First-principles data

| Formula | Space group | Case | Functional | Result | measured |
|---|---|---|---|---|---|
| hexagonal PdBi | P63/mmc | (11-20) surface plane | r²SCAN | work function φ 4.38 eV | - |
| orthorhombic CsAgCuTaTe4 | Ama2 | temperature: 300 | Boltzmann equation in the hybrid HSE06 | Tr(κph)/3 at room temperature at the HSE06 level 0.23 W m-1 K-1; lowest principal lattice thermal conductivity (LTC) at room temperature from an HSE06 phonon BTE calculation 0.13 W m-1 K-1; κL,max/κL,min at room temperature (HSE06, BTE) 2.71; phonon ⟨Γ/ω⟩ at room temperature (HSE06, BTE) 5.55 %; coherence fraction κC/κL at room temperature (HSE06, BTE) 27.38 % | - |
| β-PdBi2 | - | - | rev-vdW-DF2 | calculated density 11.67 g cm⁻³; energy relative to competing phases 30 meV/atom; total DOS at the Fermi energy 0.44 per eV per atom | density = 11.87 g/cm³ (β, X-ray density) |
| trigonal zinc antimonate | P-31m | - | r²SCAN | elastic shear modulus 58 GPa; Young's modulus E 154 GPa | - |
| rhombohedral ScZrNb2N4 | R-3m | - | GGA-PBEsol | compression modulus 286 GPa | - |
| orthorhombic magnesium peroxide | Pnnm | - | r²SCAN | theoretical energy gap 4.06 eV | MgO2 (Pa-3): optical gap = 4.41 eV (nanostructure, UV-Vis absorption) |
| Ruddlesden–Popper Sr3Ti2O7 | - | - | r²SCAN | ΔHf -3.40 eV/atom | - |
| WSiO4 | I41/amd | no spin | r2SCAN+U | ΔHf -2.23 eV/atom | - |